First-principles data

Within r2SCAN, tetragonal ScMg$_{4}$Ga$_{5}$ in P4/mmm, #123 is found to have an interband contribution to ε$_{2}$ at 0.5 eV of 146, an interband contribution to ε$_{2}$ at 0.75 eV of 98, an interband contribution to ε$_{2}$ at 1 eV of 62, an interband contribution to ε$_{2}$ at 1.25 eV of 37, an interband contribution to ε$_{2}$ at 1.5 eV of 24 and an interband contribution to ε$_{2}$ at 2 eV of 16.

tetragonal Fe$_{2}$NiPt in P4/mmm, #123 was studied in r2SCAN, where its C$_{11}$ equals 250 GPa, its C$_{12}$ equals 177 GPa, its C$_{13}$ equals 160 GPa, its C$_{33}$ equals 320 GPa, its C$_{44}$ equals 111 GPa and its C$_{66}$ equals 131 GPa.

orthorhombic MgNiAl$_{4}$ in Pmma, #51 was studied in r2SCAN, where its absolute value of the nuclear quadrupole coupling constant of nickel equals 3.18 MHz and its highest NQR transition frequency for Ni equals 1.59 MHz.

Within r2SCAN, tetragonal TiRh$_{3}$Zn$_{2}$ in P4/mmm, #123 is found to have a real relative permittivity (n² − k²) at 633 nm of 3.2 and an ε$_{2}$ at 633 nm of 19.

Within r2SCAN+U, triclinic Sr$_{3}$Ga$_{8}$Ti$_{3}$O$_{20}$ in P$\bar{1}$, #2 is found to have a C$_{11}$ of 170 GPa, a C$_{12}$ of 71.0 GPa, a C$_{13}$ of 69.9 GPa, a C$_{22}$ of 142 GPa, a C$_{23}$ of 78.2 GPa and a C$_{33}$ of 160 GPa.

Within r2SCAN, orthorhombic LaWMoSi$_{2}$C in Pmmm, #47 is found to have a 450 nm reflectance of 45 %, a 550 nm reflectance of 52 %, a 633 nm reflectance of 55 % and a 650 nm reflectance of 55 %.

hexagonal InTe (indium monotelluride) in P6$_{3}$/mmc, #194 was studied in r2SCAN+rVV10, where its Pugh's ratio B/G equals 1.73, its v$_{l}$ equals 2.68 km s⁻¹, its transverse acoustic velocity equals 1.53 km s⁻¹, its average sound velocity equals 1.70 km s⁻¹, its θ$_{Debye}$ equals 154 K and its amorphous limit of the lattice thermal conductivity equals 0.29 W m-1 K-1. In experiments on InTe (I4/mcm), the Debye temperature is 169 K (single crystal, calorimetric, T^3 term of the specific heat).

monoclinic RaIr$_{4}$S$_{8}$ in C2/m, #12 was studied in r2SCAN, where its average Ra Bader charge equals 1.51 e, its average Ir Bader charge equals 0.61 e and its average S Bader charge equals -0.49 e.

monoclinic CsHgI$_{3}$ in C2/m, #12 was studied in r2SCAN+rVV10, where its energy above hull (E$_{hull}$) equals 8 meV atom⁻¹, its atomization energy per atom equals 2.11 eV/atom, its volumetric mass density equals 5.26 g/cm3 and its formation energy with SOC equals -0.927 eV/atom.

Within r2SCAN+rVV10, orthorhombic (HBr)$_{2}$(HI) in Cmc2$_{1}$, #36 is found to have an average H Bader charge of 0.13 e, an average I Bader charge of 0.01 e and an average Br Bader charge of -0.20 e.

Within r2SCAN, rhombohedral PdIrF$_{6}$ in R$\bar{3}$, #148 is found to have a V$_{zz}$(F) of 18.2 ×10²¹ V/m² and a η of the EFG at F of 0.31.

Within r2SCAN, tetragonal TiTaIr$_{2}$ in P4/mmm, #123 is found to have a first-neighbor distance r(Ti–Ir) of 2.63 angstrom and a first-neighbor distance r(Ta–Ir) of 2.85 angstrom.

monoclinic K$_{3}$MnCl$_{6}$ in P2$_{1}$/c, #14 was studied in r2SCAN+U+rVV10, where its average volume of potassium atoms by Bader partitioning equals 21.0 Å3, its average volume of manganese atoms by Bader partitioning equals 9.5 Å3 and its average volume of chlorine atoms by Bader partitioning equals 33.3 Å3.

Within r2SCAN, KCo2In9 in P6/mmm is found to have an interband contribution to ε$_{2}$ at 0.5 eV of 24, an interband contribution to ε$_{2}$ at 0.75 eV of 28, an interband contribution to ε$_{2}$ at 1 eV of 43, an interband contribution to ε$_{2}$ at 1.25 eV of 41, an interband contribution to ε$_{2}$ at 1.5 eV of 45 and an interband contribution to ε$_{2}$ at 2 eV of 31.

Within r2SCAN+rVV10, monoclinic C$_{12}$H$_{16}$O$_{3}$ in P2$_{1}$, #4 is found to have a first-neighbor distance r(H–O) of 0.98 angstrom, a first-neighbor distance r(C–H) of 1.08 angstrom, a first-neighbor distance r(C–O) of 1.22 angstrom and a d$_{NN}$(C–C) of 1.39 angstrom.

Within r2SCAN, Nb2VRu3 in P4/mmm is found to have an average volume of niobium atoms by Bader partitioning of 13.6 Å3, an average volume of vanadium atoms by Bader partitioning of 9.0 Å3 and an average volume of ruthenium atoms by Bader partitioning of 17.9 Å3.